First-principles data

RPBE+D3 predicts that a freestanding sheet of BiSbSeTe<sub>2</sub> (space group R3m) (1L) has an ionization potential of 5.1 eV.

BLYP predicts that a neutral H<sub>i</sub> center in α-LiH<sub>2</sub>N (space group I-4) (relative to the pure elements, supercell of 64 atoms) (remark: doubtful: it includes the strain energy of another functional's geometry) has a formation energy of 2.5 eV.

DFT (PBEsol) predicts that a (11-20) slab of HfZrCO (space group R3m) (4.9 Å thick film) has a mean distance to the nearest neighbour of 2.203 Å, a distance between the film's outermost nuclei of 3.265 Å and a shortest distance between two atoms of 2.166 Å.

DFT-LDA gives the (110) surface of ZrGeSi (space group F222) (4.4 Å film) a surface energy of 1.7 J/m².

rVV10 predicts that a neutral V<sub>Te</sub> center (site 1 of 8) in HfTiGe<sub>2</sub>Te<sub>8</sub> (space group Cm) (36 atoms/cell) has a mean outward shift of the defect site's first shell of neighbours of -0.488 Å and a largest shift of a host atom of 1.661 Å.

MACE-MPA-0 (machine-learned potential) gives InGa<sub>3</sub>Te<sub>4</sub> (space group I422) a highest zone-centre vibration of the computed cell of 211.5 cm⁻¹.

DFT (PBEsol) gives a neutral Nb vacancy in NbMoGe4 (space group Pmc21) (24-atom cell) a density of states within about 0.4 eV of the Fermi level of 0.395 states/eV per atom.

DFT (PBE) predicts that a (100) slab of CoAl<sub>6</sub> (space group C2/m) (12.9 Å thick film) has a mean distance to the nearest neighbour of 2.512 Å, a distance between the film's outermost nuclei of 12.56 Å and a shortest distance between two atoms of 2.395 Å.

DFT (PBEsol) predicts that a (110) slab of WGeSi (space group I4mm) (6.9 Å thick film) has a work function of 4.4 eV.

DFT (PBE) predicts that LiAlSi<sub>2</sub>O<sub>6</sub> (space group C2/c) has a mean distance from Si to its 4 nearest neighbours of 1.639 Å.

r2SCAN meta-GGA gives a neutral V<sub>Ge</sub> center (site 3 of 5) in SiGe<sub>5</sub>N<sub>8</sub> (space group Pm) (relative to the pure elements, supercell of 28 atoms) a formation energy of 9.3 eV.

r2SCAN meta-GGA predicts that a (110) slab of HgLi<sub>3</sub> (space group Fm-3m) (4.6 Å thick film) has a density of states within about 0.2 eV of the Fermi level of 0.523 states/eV per atom.

DFT (PBEsol) predicts that Ru<sub>2</sub>PtNi (space group P3m1) has a formation energy of 0.0 eV per atom.

PBE+D3(BJ) gives a Pb<sub>Sn</sub> center in tin monophosphide (space group P-3m1) (on 1 of 18 sublattice sites) a substitution energy of 0.2 eV.

DFT (PBE) gives a (100)-cut slab of magnesium metasilicate (≈12-Å-thick layer with the outermost O substituted by S, indices in the ordered crystal's lattice basis) an electron affinity of 3.3 eV.

DFT (PBE) gives the (100) orthorhombic AgAs$_2$CuS$_2$ surface (space group No. 31) (7.8 Å thick film) a mean distance to the nearest neighbour of 2.303 Å, a distance between the film's outermost nuclei of 6.366 Å and a shortest distance between two atoms of 2.231 Å.

rev-vdW-DF2 predicts that a (110) slab of B2 NiMn (space group Pm-3m) (10.3 Å thick film) has a net magnetic moment of 2.2 μB per atom.

PET-OMAD-S (machine-learned potential) predicts that a (11-20) slab of SrPtAs (space group P6<sub>3</sub>/mmc) (6.5 Å thick film) has a surface energy of 1.0 J/m².

DFT (PBEsol) predicts that a (10-10) slab of wurtzite boron nitride (13.2 Å thick film) has a calculated smallest direct gap of 4.586 eV. Experiment gives BN (hexagonal (h-BN), P63/mmc) a smallest direct gap of 6.45 eV (film, doped, 300 K, photocurrent excitation spectroscopy).

HSE06+D3(BJ) predicts that a freestanding sheet of arsenic(III) iodide (space group P-31m) (2 layers thick) has a calculated smallest direct gap of 2.787 eV.

DFT (PBE) predicts that a (010) slab of C54 titanium disilicide (8.2 Å thick film) has a density of states within about 0.2 eV of the Fermi level of 0.542 states/eV per atom.

r2SCAN meta-GGA predicts that a neutral V<sub>N</sub> center (site 5 of 6) in ZnAl<sub>6</sub>SiN<sub>8</sub> (space group Pm) (32 atoms/cell) has a net spin moment of the cell of 1 μB and a largest spin moment on one atom of 0.079 μB.

DFT (PBEsol) gives MnCoAs (space group Pmm2) (remark: doubtful) a formation energy of -0.2 eV per atom.

DFT-LDA gives a sheet of Sb8Se6TeS5 an electron affinity of 4.7 eV.